[GW (G0W0@PBE)] ordered Hf₀.₅Zr₀.₅O₂ (P4̄m2, tetragonal), (001) biaxial strain, ε = +2.4%: computed band-gap energy = 5.31 eV
[HSEsol] ScCu₃Se₃ (R3̄, rhombohedral), at 10 GPa: computed band-gap energy = 1.49 eV
[RPBE] Ba₂Sn (Pnma, orthorhombic), ε_[001] = +4.5%, uniaxial: computed band-gap energy = 0.31 eV
[r2SCAN] ordered Ta₀.₂₅Nb₀.₇₅P (C2, monoclinic), ε_[100] = +1.5%, uniaxial: computed band-gap energy = 0.00 eV
[GLLB-SC] HfTiZr₂O₈ (I4̄2m, tetragonal), ε_[001] = +0.75%, uniaxial: computed band-gap energy = 5.75 eV
[PBEsol] trisodium orthovanadate (I4̄2m, tetragonal), at 4 GPa: computed band-gap energy = 3.94 eV
[PBE] Ba₂TiSnO₆ (Fm3̄m, cubic), (110) biaxial strain, ε = +2.25%: computed band-gap energy = 2.35 eV
[PBE] BaS2 (C2/c), +4.5% shear strain between [100] and [010]: computed band-gap energy = 1.47 eV [experiment: BaS2 (C2/c): band gap = 2.7 eV (film, 295 K, optical transmission)]
[PBEsol] PtCo₃Si₄ (P4mm, tetragonal): computed band-gap energy = 0.00 eV
[LDA] wurtzite SiGe (P63mc), +2.4% uniaxial strain along [11-20] (remark: doubtful: so small a gap may close between the k-points): computed band-gap energy = 0.03 eV [experiment: Si0.5Ge0.5 (alloy, amorphous): optical gap = 1.43 eV (film, hydrogenated a-Si,Ge:H, about 50 at.% Ge, magnetron sputtered, Tauc plot)]
[vdW-DF-C09] Ca3LaTaAl3O12 (Amm2): computed band-gap energy = 0.00 eV
[HSE03] ZnGeTi₂O₆ (R3, rhombohedral), (0001) biaxial strain, ε = -3%: computed band-gap energy = 1.73 eV
[revPBE] Ni₃Cu₅ (P2/m, monoclinic), (010) biaxial strain, ε = +0.75%: computed band-gap energy = 0.00 eV
[GW (G0W0@PBE)] ordered Ga₀.₅Al₀.₅N (P3m1, trigonal): computed band-gap energy = 4.05 eV
[r2SCAN] BaHfInSi₂ (Cmmm, orthorhombic), at 0.5 GPa: computed band-gap energy = 0.00 eV
[SCAN] Ag₉In₂Sn (P3̄m1, trigonal): computed band-gap energy = 0.00 eV
[HSE06@PBE] β-silicon(IV) bromide, (100) biaxial strain, ε = +1.5%: computed band-gap energy = 5.33 eV
[LDA] SnPb₂Si₃Ge₆ (P31m, trigonal), (0001) biaxial strain, ε = -2.4%: computed band-gap energy = 0.00 eV
[rev-vdW-DF2] t-barium tin tetrafluoride, lattice fixed to that of PbSnF₄: computed band-gap energy = 3.34 eV
[r2SCAN] Ti3MoCN (Imm2), -1.5% uniaxial strain along [010]: computed band-gap energy = 0.00 eV
[revTPSS] Fe3NiP4 (Pm), +1.5% uniaxial strain along [100]: computed band-gap energy = 0.00 eV
[PBE] Al₃As₂Sb (I4̄m2, tetragonal), (001) biaxial strain, ε = +2%: computed band-gap energy = 1.01 eV
[HSE06@PBE] NaNbS2 (P63/mmc): computed band-gap energy = 0.99 eV
[rev-vdW-DF2] GeSi3O8 (C2): computed band-gap energy = 4.79 eV